DFT results

DFT-PBE gives As₂PPd₄SbSr₂ (#99) ((1+1) SL) a formation enthalpy of -0.76 eV/atom.

DFT-PBE predicts that SnGeTeSe (Cm) (4 + 4 superlattice) has a mass density of 5.823 g/cm3, a mean nearest-neighbor separation of 2.827 Å, an a of 7.679 Å, a cell length b of 4.251 Å, a c of 27.87 Å and an angle β between the conventional lattice vectors a and c of 93.86 deg.

PET-OMat-S (machine-learned potential) predicts that the platinum ruthenium nickel silicide PtRuNi₂Si₄ (#6) has a cell volume per atom of 13.4 Å³ per atom.

DFT (LDA) gives the magnesium zinc sulfide MgZnS₂ (#156) an average electron effective mass of 0.18 m₀.

PET-OMat-S (machine-learned potential) predicts that SnGePAs (Cm) has a formation enthalpy of 0.05 eV/atom.

r²SCAN+D3(BJ) gives Al₃As₂Ga₃P₂Sb₂ (#6) ((1+1) SL) (remark: doubtful: it includes the strain energy of another functional's geometry) a formation enthalpy of -0.38 eV/atom.

DFT-PBE gives AlBNP (#156) a formation enthalpy of -0.74 eV/atom.

rev-vdW-DF2 predicts that a freestanding sheet of iron bromide FeBr₂ (parallel-stacked bilayer with Br directly above non-interfacial Br) has a magnetic moment of 1.33 Bohr magnetons per atom.

Stillinger-Weber (force field) predicts that CdSSeTe₂Zn₃ (#156) ((1+1) SL) has a bulk modulus of 74 GPa.

PET-OMAD-S+D3(BJ) (machine-learned potential) gives Cd3ZnTeSSe2 (Pm) (3 + 3 superlattice) a cell volume per atom of 26.2 Å³ per atom.

PET-MAD-S 1.6 (machine-learned potential) predicts that Hg₂STe₂Zn (#156) has a bulk modulus of 45 GPa.

DFT-PBE predicts that BiGaInSb (#160) ((1+1) SL) has a density of states within about 0.4 eV of the Fermi energy of 0.123 states/eV per atom.

DFT-PBEsol predicts that CGe₂Si₂Zr (#44) has a cell volume per atom of 18.5 Å³ per atom.

DFT-PBEsol gives the sodium gold oxide NaAuO (#67) an average electron effective mass of 0.89 m₀.

B3LYP+D3(BJ)-ATM gives hexagonal Gd₂O₃ (#164) (remark: doubtful: the k-points may have missed a band edge, or a crossing of bands) a calculated band gap of 5.91 eV. As measured, Gd2O3 (cubic, Ia-3) has a band gap of 5.4 eV.

DFT (LDA) gives MoReSSeTe₂ (#156) ((1+1) SL) a density of states within about 0.4 eV of the Fermi energy of 0.467 states/eV per atom.

r²SCAN+rVV10 gives Ge₂SSeSn₂Te₂ (#6) ((4+4) SL) a formation enthalpy of -0.23 eV/atom.

DFT-PBE predicts that CoFe₂NiPt₃Rh (#25) ((1+1) SL) has a formation enthalpy of -0.16 eV/atom.

RPBE predicts that FeNiSeTe (P3m1) (3 + 3 superlattice) has a magnetic moment of 0.57 Bohr magnetons per atom.

MS2 gives In2GaAlSb2As2 (P-4m2) (4 + 4 superlattice) (remark: doubtful: it includes the strain energy of another functional's geometry) a formation enthalpy of -0.20 eV/atom.

DFT-HSE06 gives a freestanding sheet of indium sulfide InS (2L, θ = 180°, S-over-hollow registry) an EA of 4.37 eV.

DFT-PBE gives AsBaCdF (#129) a mass density of 5.953 g/cm3, a mean nearest-neighbor separation of 2.743 Å, an a of 4.454 Å, a c of 9.665 Å and a mean bond length at the As site for 4-fold coordination of 2.809 Å. Measurements on AsBaCdF (P4/nmm) find a = 4.401 Å (powder).

DFT (LDA) predicts that a sheet of SnSb2Te4 (two layers, parallel, Te over Te) has an IP of 5.15 eV.

PBE+D3 gives a freestanding sheet of indium telluride InTe (2L, parallel orientation, Te eclipsing Te) a calculated Eg (direct) of 1.267 eV.